Simulation summary

Within PET-MAD-S 1.6 (machine-learned potential), Zr_Sc (site 1 of 2) in YSc2InN4 (I-4m2) (1 out of 8) is found to have a substitution energy of -0.04 eV.
Within DFT-PBEsol, the MgCdZn2Te4 (010) surface (Cm) (8.8-Å-thick slab) is found to have an electron affinity of 3.54 eV.
The (11-20) surface of NbSiC2 (P63mc) (8.0 Å film) was studied in DFT-PBEsol, where its work function equals 3.86 eV.
Within DFT (LDA), Ge_Mg[0] (site 2 of 2) in Mg2GeSiN4 (Pc) (supercell of 32 atoms) is found to have a computed widest gap near the Fermi level of 1.686 eV and a computed gap between filled and empty levels of 1.686 eV.
ZnCdSe2 (R3m) was studied in PET-OMat-S (machine-learned potential), where its volume equals 26.7 Å³ per atom.
The (100) surface of LaCo2B2 (I4/mmm) (5.3 Å film) was studied in DFT-PBEsol, where its mean distance to the nearest neighbour equals 2.111 Å, its distance between the film's outermost nuclei equals 4.052 Å and its shortest distance between two atoms equals 1.884 Å.
Within WC, the (11-20) surface of CSi7 (P3m1) (7.3 Å film) is found to have a surface energy of 0.93 J/m².
Within DFT-PBE, Al4AsP2Sb (Amm2) (remark: doubtful) is found to have a mean electronic relative permittivity of 9.638 and a long-wavelength refractive index (mean over directions) of 3.105.
Within DFT-PBE, the orthorhombic dicobalt silicide (010) surface (5.6-Å-thick slab) is found to have a surface energy of 2.32 J/m².
Within DFT-PBE, a two-dimensional crystal of GeSnI4 is found to have an electron affinity of 3.96 eV.
Within DFT-PBEsol, the (11-20) surface of HfNbCN (R3m) (8.0 Å film) is found to have a work function of 3.23 eV.
BaAlBO3F2 (P-62c) was studied in DFT-HSE06, where its computed widest gap near the Fermi level equals 8.336 eV and its computed gap between filled and empty levels equals 8.336 eV. Measurements on it find an optical gap of 7.52 eV (UV absorption edge).
Within WC, a two-dimensional crystal of ZrCl (zirconium monochloride) is found to have a work function of 3.87 eV.
Within DFT (LDA), a (110) surface slab of CoAl (cobalt aluminide) (film thickness ~8 Å) is found to have a density of states within about 0.2 eV of the Fermi level of 0.735 states/eV per atom.
A (110) film of Au (about 9 Å thick, with Cu for the outermost Au) was studied in DFT-PBEsol, where its density of states within about 0.2 eV of the Fermi level equals 0.329 states/eV per atom.
Within PBE+D3(BJ), InGaSSe (R3m) is found to have a lowest optical phonon at the zone centre (negative if imaginary) of 52.66 cm⁻¹.
the CdHgTe2 (11-20) surface (P3m1) (6.8-Å-thick slab) was studied in DFT (LDA), where its ionization energy equals 5.46 eV.
Within DFT-r2SCAN, Fe_Ni in skutterudite-type NiSb3 (25% Fe doping) is found to have a density of states within about 0.4 eV of the Fermi level of 0.377 states/eV per atom.
Within DFT (LDA), a sheet of Sb2SSeTe (R3m) (2 layers) is found to have a cleavage energy of 0.47 J/m².
Within DFT-PBE, Ag2P2TeS5 (Cm) (remark: doubtful: the cell and its end members may not have kept one structure) is found to have an energy of mixing from AgPS3 and AgPTe3 in the C2/m structure of 12.57 meV/atom.
Within DFT (LDA), hexagonal tungsten mononitride (P-6m2) is found to have a density of states within about 0.4 eV of the Fermi level of 0.506 states/eV per atom.
Within PBE+D3(BJ), the fluorite-type AuGa2 (111) surface (14.3-Å-thick slab) is found to have a density of states within about 0.2 eV of the Fermi level of 0.393 states/eV per atom.
Within vdW-DF-cx, rock-salt NaF (Fm-3m) (remark: doubtful) is found to have a hole mass (harmonic mean over directions) of 2.622 m_e.
Within optB86b-vdW, v_S[0] (site 2 of 3) in HfTiS3Se (P3m1) (supercell of 24 atoms) (remark: doubtful: the moment doesn't fit the electron count, so bands are partly filled on this k-mesh) is found to have a net spin moment of the cell of 1.042 μB and a largest spin moment on one atom of 0.164 μB.